Simulation summary

[DFT-HSE06] Ir4Pd5 [I4/mmm]: density of states within about 0.4 eV of the Fermi energy = 0.955 states/eV per atom
[DFT-HSE06] Pd8InSn2 [#71], neutral point defect v_Pd (next to 1 In, 7 Pd and 3 Sn), 33-atom cell, chemical potentials of the pure elements (remark: doubtful: it includes the strain energy of another functional's geometry): formation energy E_f = 1.49 eV
[HISS] Sr2Sc2Bi2S (100) surface [#139], 12.2 Å thick film: work function φ = 2.90 eV
[DFT-HSE06] SrIr2CuGa4 [#166] (remark: doubtful: it includes the strain energy of another functional's geometry): ΔHf = -0.45 eV/atom
[DFT-PBEsol] Li5CrCl8 [#65]: highest spin moment of any atom = 2.701 μ_B
[DFT-r2SCAN] BaMgGaSn2 (100) surface [#119], 9.4 Å thick film: surface energy σ = 0.59 J m-2
[BEEF-vdW] monoclinic ZnMoO4, point defect Pd_Zn, 1/4 substitution (remark: doubtful: it includes the strain energy of another functional's geometry): energy of substitution = 3.12 eV
[DFT-PBEsol] HfTi2GeO8 (001) surface [#71], 9.8 Å thick film: conduction band minimum below the vacuum level = 5.62 eV
[DFT-PBEsol] TaCu (101) surface [#129], 10.4 Å thick film: surface energy σ = 2.54 J m-2
[HSE06@PBE] In2AlP2Sb [#8]: computed VBM–CBM gap = 1.28 eV
[HSE03] RaAs3 [#12]: density of states within about 0.4 eV of the Fermi energy = 0.061 states/eV per atom
[PET-OMat-S (machine-learned potential)] Mg2ZnO3 [#164], point defect Bi_Zn, 1/4 substitution: energy of substitution = 4.26 eV
[DFT-HSE06] Ba2Sr2PbTe5 [#38]: ρ_calc = 5.437 g/cc, mean nearest-neighbour distance = 3.354 angstrom, lattice parameter a = 6.816 angstrom, cell parameter along the b axis = 6.816 angstrom, lattice parameter c = 34.06 angstrom, average distance between Sr and its 6 nearest neighbours = 3.401 angstrom
[v2-sregTM] Ti2TaNbMo12 [#139]: density of states within about 0.4 eV of the Fermi energy = 0.653 states/eV per atom
[DFT-PBEsol] MgYPd4Sn2 (11-20) surface [#166], 11.5 Å thick film: surface energy σ = 1.07 J m-2
[DFT-HSE06] Cs2CuAuCl6 [I4/mmm], (100) surface, 7.1 Å film: conduction band minimum below the vacuum level = 4.65 eV
[DFT-r2SCAN] Ir3RhAl4 [I4/mmm], (100) surface, 8.4 Å film: surface energy σ = 2.09 J m-2
[PET-OMat-S (machine-learned potential)] CdZn4SeTe4 [#44]: bulk elastic modulus = 43 GPa
[SOGGA] WTi2VC4, thin (11-20)-oriented layer, slab thickness of about 8 Å: density of states within about 0.2 eV of the Fermi energy = 0.408 states/eV per atom
[r²SCAN+SOC] Mo4Cr3 [#65], point defect W_Mo (14-fold site), 1/16 substitution (remark: doubtful: it includes the strain energy of another functional's geometry): energy of substitution = 0.03 eV
[DFT-HSE06] Ca2Pd2Bi (100) surface [#15], 4.9 Å thick film (remark: doubtful: this k-mesh is coarse for a metal): work function φ = 2.66 eV
[rVV10] SnCl2 [#12], neutral point defect Cu_i, 27 atoms per supercell: greatest distance moved by any host atom = 1.546 angstrom
[DFT-PBEsol] FeCo4Pt5 [Pmmm]: magnetization M = 1.22 μ_B/atom
[optB88-vdW] Hf2GeSiO8 [Cmm2]: computed largest energy gap near the Fermi level = 2.835 eV, computed energy gap between occupied and unoccupied states = 2.835 eV
[optB88-vdW] V2Ir3Zn [#123], neutral point defect Va_V, 24 atoms per supercell: density of states within about 0.4 eV of the Fermi energy = 0.765 states/eV per atom
[DFT-PBEsol] RhIrPt2 [F222]: polycrystalline shear wave velocity = 2.685 km s⁻¹, Debye temperature from elastic wave velocities = 367.4 K
[DFT-HSE06] CaZnP (001) surface [#12], 6.3 Å thick film: mean nearest-neighbour distance = 2.619 angstrom, extent of the slab's atomic coordinates along the surface normal = 3.549 angstrom, shortest interatomic contact = 2.490 angstrom
[DFT-PBEsol] CoNi3 [#187]: magnetization M = 0.88 μ_B/atom; vs measured: CoNi3 (alloy, Fm-3m): saturation moment per atom = 0.9625 μB (magnetic induction)
[DFT-HSE06] CsFeMo2O8 [P-3], neutral Fe-on-Mo antisite, 36-atom cell (remark: not the ground state): computed largest energy gap near the Fermi level = 3.177 eV, computed energy gap between occupied and unoccupied states = 3.177 eV, total spin moment per cell = 17 μ_B, highest spin moment of any atom = 4.177 μ_B
[DFT-r2SCAN] Sc8Te [#189], neutral point defect C_i, 27 atoms per supercell: density of states within about 0.4 eV of the Fermi energy = 0.985 states/eV per atom
[DFT-r2SCAN] Si6C5Ge [#6]: density of states within about 0.4 eV of the Fermi energy = 0.080 states/eV per atom
[DFT-HSE06] Ti3Sn [Pm-3m], Ce substituting for Ti, 1 in 24: density of states within about 0.4 eV of the Fermi energy = 0.901 states/eV per atom